{"compound": "tetragonal Cs2N3Br (100)", "space_group": "P4/mbm", "system": "12.5 Å film", "method": "WC", "remark": "doubtful: it includes the strain energy of another functional's geometry", "surface energy σ [J m-2]": 0.13}
{"compound": "monoclinic CdZn2O3 (010)", "space_group": "Cc", "system": "10.1 Å film", "method": "DFT-r2SCAN", "theoretical minimum direct band gap [eV]": 0.996}
{"compound": "monoclinic MgCd3SSe3", "space_group": "Cm", "method": "PET-MAD-S 1.6 (machine-learned potential)", "bulk elastic modulus [GPa]": 51}
{"compound": "Nb2Ru", "space_group": "P-3m1", "system": "neutral Nb vacancy (next to 3 Nb and 5 Ru), 54-atom cell, Ru-rich", "method": "OFR2", "remark": "doubtful: it includes the strain energy of another functional's geometry", "defect formation energy [eV]": 2.77}
{"compound": "Nb3V3Pt2", "space_group": "R32", "system": "(10-10) surface, 6.1 Å film", "method": "DFT-HSE06", "workfunction [eV]": 4.01}
{"compound": "monoclinic AgNCO", "space_group": "P2_1/m", "system": "W at the Ag position, 1 in 8", "method": "CAM-B3LYP", "theoretical maximum bandgap in the neighbourhood of the Fermi energy [eV]": 4.394, "theoretical energy separation between the highest filled and lowest empty states [eV]": 4.394, "net spin magnetisation per cell [Bohr magnetons]": 5, "largest local spin magnetic moment μ_spin [Bohr magnetons]": 2.301}
{"compound": "orthorhombic Ta2Zn3Al3", "space_group": "Pmmm", "method": "DFT-HSE06", "mean density of states in a window of roughly ±0.4 eV centred on E_F [states/eV per atom]": 0.245}
{"compound": "trigonal IrGe4", "space_group": "P3_121", "system": "Au at the Ge position (site 1 of 3), 1 in 24", "method": "DFT (LDA)", "mean density of states in a window of roughly ±0.4 eV centred on E_F [states/eV per atom]": 0.282}
{"compound": "tetragonal Pd5Au4Bi (110)", "space_group": "P4/mmm", "system": "7.1 Å film", "method": "r²SCAN+SOC", "mean density of states in a window of roughly ±0.2 eV centred on E_F [states/eV per atom]": 0.586}
{"compound": "hexagonal FrScSe2 (11-20)", "space_group": "P6_3/mmc", "system": "10.0 Å film", "method": "vdW-DF2", "ionisation energy [eV]": 4.06}
{"compound": "B2 CoFe", "space_group": "Pm-3m", "system": "Pb substituting for Fe, 1 in 16", "method": "BLYP", "mean density of states in a window of roughly ±0.4 eV centred on E_F [states/eV per atom]": 0.916, "spin polarisation in the vicinity of the Fermi level [%]": -65.40, "net spin magnetisation per cell [Bohr magnetons]": 66.52, "largest local spin magnetic moment μ_spin [Bohr magnetons]": 2.687}
{"compound": "Pb7Se2Te5", "space_group": "P-1", "system": "Bi substituting for Pb (site 1 of 4), 1 in 14", "method": "DFT-r2SCAN", "substitution energy E_sub [eV]": 1.32}
{"compound": "tetragonal MgHfZrAg", "space_group": "P4mm", "method": "DFT-r2SCAN", "unit-cell edge length a [angstrom]": 3.195, "unit-cell parameter c [angstrom]": 8.215, "calculated density [g cm⁻³]": 7.956, "mean NN distance [angstrom]": 2.942, "shortest interatomic contact [angstrom]": 2.847}
{"compound": "elpasolite Cs2NaBiCl6", "system": "Se at the Cl position, 1 in 18", "method": "DFT-HSE06", "theoretical maximum bandgap in the neighbourhood of the Fermi energy [eV]": 3.373, "net spin magnetisation per cell [Bohr magnetons]": 1, "largest local spin magnetic moment μ_spin [Bohr magnetons]": 0.737, "measured": "undoped Cs2NaBiCl6 (Fm-3m): optical gap 3.42 eV (UV-vis absorption)"}
{"compound": "MgPSe3", "system": "Te substituting for Se in a sheet, 1 in 24", "method": "DFT-HSE06", "ionisation energy [eV]": 6.46}
{"compound": "tetragonal Pt6PdAl", "space_group": "P4/mmm", "method": "HSE03", "mean density of states in a window of roughly ±0.4 eV centred on E_F [states/eV per atom]": 0.733}